Simulation summary

r²SCAN predicts that trigonal KYF4 (space group P3_1) has a ΔEf of -4.0 eV per atom.

r²SCAN gives LiPrSn (space group P63mc) a ΔEf of -0.8 eV per atom.

r²SCAN gives AcGeSbO6 (space group P-31c) a ΔEf of -2.4 eV per atom.

r²SCAN predicts that Pa3Be2Si4 (space group C2/m) has a ΔEf of -0.5 eV per atom.

r²SCAN gives tetragonal La2Ir3PdGe4 (space group P-4m2) a ΔEf of -0.9 eV per atom.

r²SCAN predicts that ZrCu4Ge2 (space group P42/mnm) has a ΔEf of -0.3 eV per atom.

r2SCAN+rVV10 gives orthorhombic Bi3Se4 (space group Cmmm) a ΔEf of -0.3 eV per atom. Measurements on Bi3Se4 (R-3m) find a formation enthalpy of -204.5 kJ/mol (powder, 298 K, EMF of concentration cells).

r²SCAN predicts that La3Mg2Ag3 (space group P63/mcm) has a ΔEf of -0.2 eV per atom.

r2SCAN+U gives monoclinic YCr4Cm3O12 (space group Pm) a ΔEf of -3.1 eV per atom.

r²SCAN predicts that tetragonal Ba2RhO4 (space group I4/mmm) has a ΔEf of -2.2 eV per atom.

r²SCAN gives orthorhombic Rb3TiF8 (space group Cmcm) a ΔEf of -3.1 eV per atom.

r²SCAN predicts that Y3Ag2Au (space group P-3m1) has a ΔEf of -0.5 eV per atom.

r²SCAN gives Co2Ge3Se3 (space group R-3) a ΔEf of -0.3 eV per atom.

r²SCAN predicts that hexagonal Ti3Pt2Ga3 (space group P-62m) has a ΔEf of -0.7 eV per atom.

r²SCAN gives triclinic CsHg2(NO3)2 (space group P-1) a ΔEf of -0.6 eV per atom.

r2SCAN+rVV10 gives monoclinic NaNpBr5 (space group C2/c) a ΔEf of -1.6 eV per atom.

r²SCAN predicts that CaNi2Al10 (space group Cmcm) has a ΔEf of -0.3 eV per atom.

r²SCAN predicts that monoclinic TlAgZrSeS2 (space group P2_1/m) has a ΔEf of -1.1 eV per atom.

r2SCAN+rVV10 predicts that C16H18FN (space group C2) has a ΔEf of -0.1 eV per atom.

r2SCAN+rVV10 predicts that monoclinic Rb2Li2PaS4 (space group C2/m) has a ΔEf of -1.7 eV per atom.

r2SCAN+rVV10 gives orthorhombic RbCu2TaSe4 (space group Ama2) a ΔEf of -0.9 eV per atom.

r²SCAN gives cubic Eu2CdTl (space group Fm-3m) a ΔEf of -0.5 eV per atom.

r²SCAN gives monoclinic Na2ZrGeSe4 (space group P2/m) a ΔEf of -1.2 eV per atom.

r²SCAN gives orthorhombic Ca3Cu9Ga2 (space group Immm) a ΔEf of -0.1 eV per atom.

r2SCAN+U gives KNi2(SeO4)2(OH)·H2O (space group Cm) a ΔEf of -1.2 eV per atom.

r²SCAN gives tetragonal Ag2MgF4 (space group I4/mmm) a ΔEf of -2.3 eV per atom.

r²SCAN gives hexagonal Y4ZnN3 (space group P6_3/mmc) a ΔEf of -1.5 eV per atom.

r²SCAN predicts that BaMn2Ga9 (space group P6/mmm) has a ΔEf of -0.2 eV per atom.

r²SCAN gives rhombohedral ZrV2Fe9 (space group R-3m) a ΔEf of 0.0 eV per atom.

r²SCAN predicts that monoclinic BaIrIn (space group C2/m) has a ΔEf of -0.4 eV per atom.

r2SCAN+rVV10 gives triclinic TlAgHg2Cl8 (space group P-1) a ΔEf of -0.8 eV per atom.

r²SCAN gives orthorhombic LiBaAgS2 (space group Cmme) a ΔEf of -1.4 eV per atom.